First-principles data

| crystal | symmetry | case | functional | volume [A^3/atom] | expt. |
|---|---|---|---|---|---|
| U2BiN2 | I4/mmm | +2.4% biaxial strain in the (001) plane | MACE-MPA-0 (machine-learned potential) | 19.4 | unstrained U2BiN2 (I4/mmm): volume 19.37 Å³/atom (diffraction) |